Computed values

[DFT-PBEsol] Ir2 N1 P3 in P2₁: formation energy = -0.39 eV per atom
[LDA+U] double perovskite barium manganese tungstate (remark: not the ground state; without LO-TO splitting): highest zone-center phonon frequency = 835 cm⁻¹ [experimental value: highest zone-centre phonon = 810 cm⁻¹ (powder, Raman)]